compound; symmetry; system; observed; functional; remark; result
Ti2Ir4BeZn; R-3m; -; -; DFT (r2SCAN); -; "density 14.43 g/cm³; energy above competing phases 4 meV/atom; cohesive energy 6.22 eV/atom; states at Fermi level 0.05 per eV per atom"
(10-2) monoclinic In3Cd2Co2Sc4 surface; P2/m, no. 10; -; -; DFT (r2SCAN); -; surface energy 1.16 J/m²
wurtzite AlAs; -; start: r²SCAN; AlAs (F-43m): smallest direct gap 3.13 eV (Γ point); G0W0@r2SCAN; -; "least direct gap by G0W0 from r2SCAN 2.94 eV; excess of the least direct gap over the band gap by G0W0 from r2SCAN 0.17 eV"
tetragonal Ag2BaSiTe4; I-42m, no. 121; -; -; r2SCAN+rVV10; -; net moment 0.00 μB per atom
YTe2; P-3m1; -; -; r2SCAN+D4; -; "density 5.43 g/cm³; states at Fermi level 0.853 per eV per atom"
CsCl-type RuV; -; -; -; r2SCAN, from the Fermi surface; -; mean plasma frequency 6.72 eV
cubic Al4Sb3As; P-43m, no. 215; -; -; r2SCAN+rVV10; -; volume 27.5 Å³ per atom
monoclinic Cu6As4S9; P2_1, no. 4; -; Cu6As4S9 (P1): formation enthalpy -419.5 kJ/mol, or -0.2288 eV/atom (298 K, EMF); r2SCAN+rVV10; -; energy of formation -0.27 eV per atom
(100) cubic FeTe2 surface; Pa-3, no. 205; -; -; DFT (r2SCAN); -; work function 4.56 eV
orthorhombic Hf2KCs3O6; Ama2, no. 40; -; -; DD-r2SCANH with spin-orbit coupling; -; excess of the least direct gap over the band gap by DD-r2SCANH 0.03 eV
tetragonal Ir2NiO6; P4_2/mnm, no. 136; -; -; DFT (r2SCAN); the magnetic order is undecided; net moment 0.19 μB per atom
monoclinic Be4Ba3Si4B4O21; Pc, no. 7; -; -; DFT (r2SCAN); -; static permittivity 9.1
tetragonal ZnSb2; P4_12_12, no. 92; temperature: 300; -; r2SCAN+rVV10; -; lattice thermal conductivity along c at 300 K by the Boltzmann equation in r2SCAN 5.07 W/(m K)
BiSbPo; P3m1; -; -; r2SCAN+rVV10; -; energy of formation -0.08 eV per atom
monoclinic AlIr2Sb3Te2; Pc, no. 7; -; -; hybrid DFT (HSE06); -; calculated least direct gap 0.77 eV
rock-salt MgS; Fm-3m; -; volume 17.61 Å³/atom (diffraction); r2SCAN+rVV10; -; volume 17.5 Å³ per atom
orthorhombic Ag2LiSbSeS3; Pmn2_1, no. 31; -; -; DFT (r2SCAN); -; net moment 0.00 μB per atom
BaZn3Ga; I4mm; -; -; DFT (r2SCAN); -; "shear modulus 25 GPa; Young's modulus 65 GPa"
(110) tetragonal TiPt2O6 surface; P4_2/mnm, no. 136; -; -; DFT (r2SCAN); -; work function 6.81 eV
tetragonal Co4Fe3; P4/mmm, no. 123; -; -; DFT (r2SCAN); -; bulk modulus 201 GPa
C14 Laves phase Tc2Sc; P6_3/mmc, no. 194; -; -; DFT (PBEsol); -; "London penetration depth without defects 71 nm; spread of the superconducting gap over the Fermi surface 47 %"
LiAl2PS2; I-4m2; -; -; DD-RSH-CAM; -; calculated excess of the least direct gap over the band gap by DD-RSH-CAM 0.12 eV
trigonal Mg2CaAsP; P3m1, no. 156; temperature: 300; -; DFT (r2SCAN); -; "lattice thermal conductivity in its best direction at 300 K by the Boltzmann equation in r2SCAN 6.56 W/(m K); mean lattice thermal conductivity with one isotope of each element at 300 K by the Boltzmann equation in r2SCAN 6.04 W/(m K); share of the heat-carrying phonons' scattering that is by four-phonon collisions at 300 K by the Boltzmann equation in r2SCAN 5.3 %; free path beyond which half of the heat is carried at 300 K by the Boltzmann equation in r2SCAN 27.0 nm; lattice thermal conductivity along a at 300 K by the Boltzmann equation in r2SCAN 6.56 W/(m K); lattice thermal conductivity along b at 300 K by the Boltzmann equation in r2SCAN 6.56 W/(m K)"
orthorhombic NaHfCN3; Cmme, no. 67; -; -; DFT (r2SCAN); -; net moment 0.00 μB per atom
triclinic TlSbSeS; P-1, no. 2; -; -; HSE06, with r2SCAN's spin-orbit correction; -; calculated band gap in the photodiode 1.18 eV
rocksalt MnSe; -; -; formation enthalpy -160 kJ/mol, or -0.85 eV/atom (powder, vapour decomposition); r2SCAN+U; -; energy of formation -0.92 eV per atom
beta-MoGe2; -; -; -; DFT (r2SCAN); -; net moment 0.00 μB per atom
monoclinic Zn3HgSb8; P2_1, no. 4; -; -; r2SCAN+rVV10; -; net moment 0.00 μB per atom
tetragonal Bi3PbTl4; P4/mmm, no. 123; -; -; DFT (r2SCAN); -; "density 10.91 g/cm³; energy above competing phases 51 meV/atom; cohesive energy 2.23 eV/atom; states at Fermi level 0.46 per eV per atom"
Ca3LaIr; Cmcm; -; -; DFT (r2SCAN); -; calculated band gap 0.00 eV
tetragonal MgNa2SiS4; I-42m, no. 121; -; -; r2SCAN+rVV10; -; net moment 0.00 μB per atom
rhombohedral BiPtRh3Y4Te3; R3m, no. 160; -; -; r2SCAN+rVV10; -; volume 23.2 Å³ per atom